Calculated properties

Within HISS, Mo₃Ni (space group Pm3̄n, No. 223) is found to have a volume of 14 Å³/atom.

WGe (space group P2₁3, No. 198) (under uniaxial strain of -4.5% in the [111] direction) was studied in HSE06 hybrid DFT, where its volume equals 15 Å³/atom.

Within OFR2, RbTlIn₂Cl₄ (space group P2/m, No. 10) (biaxial ε∥ = +2.4%, (010) plane) is found to have a volume of 33 Å³/atom.

Within vdW-DF3-opt1, HfZrGe2O8 (space group Cm) (at 20 GPa) is found to have a volume of 11 Å³/atom.

LaInS2 (space group Amm2) was studied in r2SCAN meta-GGA, where its volume equals 24 Å³/atom.

When unstrained V2B3 (Cmcm) is measured, the volume is 8.41 Å³/atom (diffraction). Within r2SCAN meta-GGA, V2B3 (space group Cmcm) (+2% biaxial strain in the (001) plane) is found to have a volume of 9 Å³/atom.

BaScP (space group P4/nmm, No. 129) was studied in r2SCAN meta-GGA, where its volume equals 32 Å³/atom.

Sr₃AsFBr₂ (space group P4/mmm, No. 123) was studied in PET-MAD-S 1.6 (machine-learned potential), where its volume equals 33 Å³/atom.

TaSnSe₂ (space group P6̄m2, No. 187) was studied in HSE06 hybrid DFT, where its volume equals 23 Å³/atom.

Ag₂YGaSe₄ (space group I4̄, No. 82) was studied in r2SCAN meta-GGA, where its volume equals 28 Å³/atom.

Cu₃Pt (space group Pm3̄m, No. 221) was studied in MS2, where its volume equals 12 Å³/atom.

Within HSE06 hybrid DFT, InBSb₂ (space group P4̄m2, No. 115) is found to have a volume of 26 Å³/atom.

Ga₆P₂As₃Sb (space group P4̄m2, No. 115) (biaxial ε∥ = +3%, (001) plane) was studied in DFT-LDA, where its volume equals 23 Å³/atom.

NbMo₂Se₂Te₄ (space group P3m1, No. 156) (at 4.5 GPa) was studied in vdW-DF3-opt1, where its volume equals 23 Å³/atom.

ilmenite-type ZnSnO3 (space group R-3) (-3% biaxial strain in the (0001) plane) was studied in DFT (PBEsol), where its volume equals 11 Å³/atom.

Within DFT-LDA, La₂Pt (space group I4/mcm, No. 140) is found to have a volume of 27 Å³/atom.

Within r2SCAN meta-GGA, Sc₂ZrSe₄ (space group Cmmm, No. 65) is found to have a volume of 23 Å³/atom.

ScAlN₂ (space group R3m, No. 160) (at 16 GPa) was studied in r2SCAN meta-GGA, where its volume equals 11 Å³/atom.

Pt₂InZn (space group Pmmm, No. 47) was studied in MS0, where its volume equals 16 Å³/atom.

Within rVV10, Hf₂TaMoS₄Se₄ (space group C2/m, No. 12) (remark: not the ground state) is found to have a volume of 23 Å³/atom.

Rh₂PtCu₂Al₃ (space group Cmm2, No. 35) was studied in PET-MAD-S 1.6 (machine-learned potential), where its volume equals 13 Å³/atom.

Measurements on Lu2Si2O7 (C2/m) at ambient pressure find a volume of 12.51 Å³/atom (293 K, diffraction). Within HSE06 hybrid DFT, β-Lu₂Si₂O₇ (at 16 GPa) is found to have a volume of 11 Å³/atom.

When Ag2VPO6 (C2/m) at ambient pressure is measured, the volume is 12.33 Å³/atom (diffraction). Ag2VPO6 (space group C2/m) (at 8 GPa) was studied in r2SCAN meta-GGA, where its volume equals 11 Å³/atom.

Within r2SCAN meta-GGA, Zn₂SSe (space group P4̄m2, No. 115) (at 3 GPa) is found to have a volume of 20 Å³/atom.